Simulation summary

ordered Mg0.5Zn0.5 (Pm-3m, No. 221) by GGA-PBEsol -> volume 17 Å³ per atom
GeSiO4 (P21/c) by GGA-PBE -> volume 9 Å³ per atom
C14 HfAl2 (P63/mmc) by GGA-PBEsol -> volume 17 Å³ per atom
manganese (I4/mmm, No. 139) by GGA-PBE -> volume 12 Å³ per atom; vs lab value: Mn (I-43m): volume 12.20 Å³/atom (diffraction)
cubic perovskite calcium ruthenium trioxide by MACE-MPA-0 (machine-learned potential) -> volume 12 Å³ per atom; vs lab value: CaRuO3 (Pnma): volume 11.29 Å³/atom (diffraction)
LiNbO3-type ZnSnO3 (R3c) by PET-OMat-S (machine-learned potential) -> volume 12 Å³ per atom
ordered Ta0.5Nb0.5P (Imm2, No. 44) by WC -> volume 16 Å³ per atom
4H-silicon carbide, -0.8% isotropic strain within the (0001) plane by r²SCAN -> volume 10 Å³ per atom; vs lab value: unstrained SiC (27-layer polytype, R3m): volume 10.34 Å³/atom (diffraction)
HfSn3Se8 (Pm-3m, No. 221), pressure: 8 GPa by PET-MAD-S 1.6 (machine-learned potential) -> volume 23 Å³ per atom
hexagonal YPdAl, -1% isotropic strain within the (11-20) plane by GGA-PBE -> volume 20 Å³ per atom
PtNi3 (R-3m, No. 166), ferromagnetically ordered by GGA-PBEsol -> volume 12 Å³ per atom
ordered Cd0.5Zn0.5Te (P3m1, No. 156), pressure: 6 GPa by GGA-PBEsol -> volume 28 Å³ per atom
Ca3CdO4 (P4/mmm) by SevenNet-l3i5 (machine-learned potential) -> volume 14 Å³ per atom
Cu2Co2AsSb (P4mm, No. 99), under uniaxial strain of +0.75% in the [110] direction by GGA-PBE -> volume 15 Å³ per atom
BaMnSb2 (I4/mmm, No. 139), -1.2% isotropic strain within the (001) plane by GGA-PBE (remark: not the ground state) -> volume 31 Å³ per atom; vs lab value: unstrained BaMnSb2 (I4/mmm): volume 31.22 Å³/atom (diffraction)
AlB2N2P (Cm, No. 8), -1% isotropic strain within the (001) plane by PET-OMat-S+D3(BJ) (machine-learned potential) -> volume 11 Å³ per atom
Ba2ZrSnO6 (Fm-3m, No. 225) by r²SCAN -> volume 14 Å³ per atom
ordered Si0.5Ge0.25Sn0.25 (Cm, No. 8) by MACE-MPA-0 (machine-learned potential) -> volume 25 Å³ per atom
In2PSb (P3m1), P3m1 order with 12% unlike pairs by r²SCAN -> volume 30 Å³ per atom
orthorhombic silicon disulfide by LDA (remark: doubtful: it relaxed to a cell whose proportions differ from the given one's by over 8%) -> volume 22 Å³ per atom; vs lab value: volume 24.65 Å³/atom (diffraction)
Ti (Fm-3m), +1.5% biaxial strain in the (110) plane by EAM (force field) -> volume 18 Å³ per atom; vs lab value: unstrained Ti (P63/mmc): volume 17.66 Å³/atom (diffraction)
Mg3Zn3W2N8 (Pm, No. 6) by GGA-PBEsol -> volume 12 Å³ per atom
Zn2SeTe (P-4m2) by GGA-PBE -> volume 26 Å³ per atom
AlB2-type titanium diboride (P6/mmm, No. 191) by GGA-PBEsol -> volume 8 Å³ per atom; vs lab value: volume 8.59 Å³/atom (diffraction)
MnGa2As3O12 (C2, No. 5) by PBE+U -> volume 15 Å³ per atom
ordered Sn0.125Si0.875 (Amm2, No. 38), -1% isotropic strain within the (001) plane by CHGNet 0.3.0 (machine-learned potential) -> volume 22 Å³ per atom
ScIn2GaO6 (R3, No. 146) by LDA -> volume 11 Å³ per atom
Al2NP (R3m, No. 160), -1.5% isotropic strain within the (0001) plane by optB86b-vdW -> volume 15 Å³ per atom
antifluorite Mg2Sn (Fm-3m) by r²SCAN -> volume 26 Å³ per atom; vs lab value: volume 25.73 Å³/atom (diffraction)
Hf3GeO8 (P-43m, No. 215) by SevenNet-l3i5 (machine-learned potential) -> volume 11 Å³ per atom
Ta5C2N3 (R-3m, No. 166), pressure: 8 GPa by GGA-PBEsol -> volume 10 Å³ per atom
AlB5N5P (P3m1, No. 156), pressure: 6 GPa by PBE+D3(BJ) -> volume 9 Å³ per atom